Compound & Space group & System & Method & Remark & Result & experiment \\
\hline
SrHN & Cmcm & S substituting for N, 1 in 16 & HSE12 & - & theoretical maximum gap around the Fermi energy 1.991 eV; theoretical HOMO-LUMO energy gap ΔE$_{HL}$ 1.991 eV; net spin magnetization integrated over the cell 1 μ_B; maximum atom-resolved spin moment 0.321 μ_B & - \\
SrYBS$_4$ & P2$_1$/m, #11 & Zn at the B position, on 1 of 4 sublattice sites & DFT-PBEsol & - & theoretical maximum gap around the Fermi energy 1.252 eV; theoretical HOMO-LUMO energy gap ΔE$_{HL}$ 0.000 eV & - \\
In$_3$Ga$_3$Al$_2$As$_8$ & R3m, #160 & - & DFT-r2SCAN & - & theoretical maximum gap around the Fermi energy 0.403 eV; theoretical HOMO-LUMO energy gap ΔE$_{HL}$ 0.403 eV & - \\
Zn$_6$S$_5$Se & P31m, #157 & - & EV93 & - & theoretical maximum gap around the Fermi energy 2.732 eV; theoretical HOMO-LUMO energy gap ΔE$_{HL}$ 2.732 eV & - \\
LiAuP$_2$ & C2/m, #12 & Sb at the P position, with 3.12% antimony & AM05 & - & theoretical maximum gap around the Fermi energy 0.203 eV; theoretical HOMO-LUMO energy gap ΔE$_{HL}$ 0.203 eV & - \\
Ba3V2O8 & R-3m & Zr substituting for Ba (6-fold site), 16.7% Zr & vdW-DF2 & doubtful: the cells may differ in a second way, such as a distortion that only some of them made, so their differences needn't come from the stated change & theoretical maximum gap around the Fermi energy 2.814 eV; theoretical HOMO-LUMO energy gap ΔE$_{HL}$ 0.622 eV & undoped Ba3V2O8 (R-3m): band gap = 3.8 eV (powder, diffuse reflectance) \\
rhombohedral BiAlO3 & R3c & - & HSE12 & - & theoretical maximum gap around the Fermi energy 4.599 eV; theoretical HOMO-LUMO energy gap ΔE$_{HL}$ 4.599 eV & - \\
SrTa$_4$O$_{11}$ & P6$_3$22, #182 & Au at the Ta position (site 1 of 2), on 1 of 8 sublattice sites & r2SCAN+rVV10 & - & theoretical maximum gap around the Fermi energy 1.983 eV; theoretical HOMO-LUMO energy gap ΔE$_{HL}$ 1.983 eV & - \\
Hf$_3$ZrO$_8$ & Amm2, #38 & neutral O vacancy (site 1 of 6), supercell size: 24 atoms & GW (G0W0 from PBEsol) & - & theoretical maximum gap around the Fermi energy 2.769 eV; theoretical HOMO-LUMO energy gap ΔE$_{HL}$ 2.416 eV & - \\
Cd$_2$Ge$_2$P$_3$As & C2, #5 & Te at the As position, on 1 of 4 sublattice sites & rev-vdW-DF2 & - & theoretical maximum gap around the Fermi energy 0.340 eV; theoretical HOMO-LUMO energy gap ΔE$_{HL}$ 0.000 eV & - \\
MgCdZnSe$_3$ & Cm, #8 & Hg at the Zn position, on 1 of 6 sublattice sites & DFT-HSE06 & - & theoretical maximum gap around the Fermi energy 2.175 eV; theoretical HOMO-LUMO energy gap ΔE$_{HL}$ 2.175 eV & - \\
InGa$_2$P$_2$Sb & Cm, #8 & neutral Ga vacancy (next to 2 P and 2 Sb), supercell size: 36 atoms & B3LYP & - & theoretical maximum gap around the Fermi energy 0.343 eV; net spin magnetization integrated over the cell 1 μ_B; maximum atom-resolved spin moment 0.218 μ_B & - \\
HgRhF6 & R-3 & - & r2SCAN+rVV10 & - & theoretical maximum gap around the Fermi energy 1.559 eV; theoretical HOMO-LUMO energy gap ΔE$_{HL}$ 0.229 eV & - \\
tetragonal SrHfO3 & I4/mcm & Ti substituting for Sr, 1 in 8 & DFT-HSE06 & - & theoretical maximum gap around the Fermi energy 2.656 eV; theoretical HOMO-LUMO energy gap ΔE$_{HL}$ 2.598 eV; net spin magnetization integrated over the cell 2 μ_B; maximum atom-resolved spin moment 1.670 μ_B & undoped SrHfO3 (cubic perovskite, Pm-3m): band gap = 6.1 eV \\
chalcopyrite AgInSe2 & I-42d & Mo substituting for In, 1 in 8 & DFT-PBEsol & - & theoretical maximum gap around the Fermi energy 0.209 eV; theoretical HOMO-LUMO energy gap ΔE$_{HL}$ 0.000 eV & undoped AgInSe2 (chalcopyrite, I-42d): band gap = 1.22 eV (300 K, optical absorption) \\
BaCoSO & P2$_1$/m, #11 & As at the S position, on 1 of 8 sublattice sites & DFT-HSE06 & - & theoretical maximum gap around the Fermi energy 1.406 eV; theoretical HOMO-LUMO energy gap ΔE$_{HL}$ 1.406 eV; net spin magnetization integrated over the cell 1 μ_B; maximum atom-resolved spin moment 2.505 μ_B & undoped BaCoSO (Cmcm): band gap = 1.3 eV (single crystal, 295 K, optical conductivity from reflectance) \\
Ag$_3$PTe$_4$ & Pmn2$_1$, #31 & Br at the Te position (site 3 of 3), with 6.25% bromine & DFT-r2SCAN & - & theoretical maximum gap around the Fermi energy 0.432 eV; theoretical HOMO-LUMO energy gap ΔE$_{HL}$ 0.000 eV & - \\
MgLaNO & Pca21 & neutral O vacancy, 32-atom cell & DFT-r2SCAN & - & theoretical maximum gap around the Fermi energy 0.680 eV; theoretical HOMO-LUMO energy gap ΔE$_{HL}$ 0.680 eV & - \\
In4P3Sb & Pmm2 & As substituting for P (site 1 of 2), 1 in 12 & HISS & - & theoretical maximum gap around the Fermi energy 0.938 eV; theoretical HOMO-LUMO energy gap ΔE$_{HL}$ 0.938 eV & - \\
B$_2$NP & Pmn2$_1$, #31 & - & DFT-r2SCAN & - & theoretical maximum gap around the Fermi energy 0.576 eV; theoretical HOMO-LUMO energy gap ΔE$_{HL}$ 0.576 eV & - \\
K$_2$HSBr & P2$_1$/m, #11 & neutral interstitial Ne, supercell size: 40 atoms & rVV10 & - & theoretical maximum gap around the Fermi energy 3.131 eV; theoretical HOMO-LUMO energy gap ΔE$_{HL}$ 3.131 eV & - \\
Al4NP3 & Amm2 & - & DFT-HSE06 & - & theoretical maximum gap around the Fermi energy 0.415 eV; theoretical HOMO-LUMO energy gap ΔE$_{HL}$ 0.415 eV & - \\
In$_7$AlP$_8$ & Fmm2, #42 & - & DSH & - & theoretical maximum gap around the Fermi energy 1.786 eV; theoretical HOMO-LUMO energy gap ΔE$_{HL}$ 1.786 eV & - \\
MgCd4ZnS6 & Pm & - & DFT-HSE06 & - & theoretical maximum gap around the Fermi energy 2.492 eV; theoretical HOMO-LUMO energy gap ΔE$_{HL}$ 2.492 eV & - \\
monoclinic LaTaO4 & P21/c & Cd substituting for La, 1 in 4 & DFT-HSE06 & - & theoretical maximum gap around the Fermi energy 3.035 eV; theoretical HOMO-LUMO energy gap ΔE$_{HL}$ 2.087 eV; net spin magnetization integrated over the cell 1 μ_B; maximum atom-resolved spin moment 0.589 μ_B & - \\
Sr$_2$ZrTiO$_6$ & C2/m, #12 & - & DFT-HSE06 & - & theoretical maximum gap around the Fermi energy 4.176 eV; theoretical HOMO-LUMO energy gap ΔE$_{HL}$ 4.176 eV & - \\
Cs$_2$GeSe$_4$ & C2/m, #12 & - & DFT-PBEsol & - & theoretical maximum gap around the Fermi energy 1.523 eV; theoretical HOMO-LUMO energy gap ΔE$_{HL}$ 1.523 eV & - \\
HfSn2S2Se4 & - & N substituting for S in a sheet, 1 in 6 & DFT-HSE06 & - & theoretical maximum gap around the Fermi energy 1.002 eV; theoretical HOMO-LUMO energy gap ΔE$_{HL}$ 0.000 eV & - \\
Ga$_8$Se$_3$S$_5$ & P1, #1 & neutral S-on-Se antisite defect (site 1 of 3), supercell size: 32 atoms & HSE06+D3(BJ) & - & theoretical maximum gap around the Fermi energy 2.167 eV; theoretical HOMO-LUMO energy gap ΔE$_{HL}$ 2.167 eV & - \\
Mg$_5$ZnO$_6$ & P4/mmm, #123 & neutral Zn-on-Mg antisite defect (site 3 of 3), supercell size: 48 atoms & DFT-r2SCAN & - & theoretical maximum gap around the Fermi energy 3.464 eV; theoretical HOMO-LUMO energy gap ΔE$_{HL}$ 3.464 eV & - \\
orthorhombic CaTiO3 & Pnma & V substituting for Ti, 1 in 8 & RS-DDH & doubtful & theoretical maximum gap around the Fermi energy 2.546 eV & undoped CaTiO3 (perovskite, Pnma): band gap = 3.5 eV (approximate) \\
rorisite (CaFCl) & P4/nmm & neutral Cl vacancy, under +1.2% of biaxial strain in the (001) plane, 24-atom cell & DFT-HSE06 & - & theoretical maximum gap around the Fermi energy 4.944 eV; theoretical HOMO-LUMO energy gap ΔE$_{HL}$ 1.038 eV; net spin magnetization integrated over the cell 1 μ_B; maximum atom-resolved spin moment 0.019 μ_B & - \\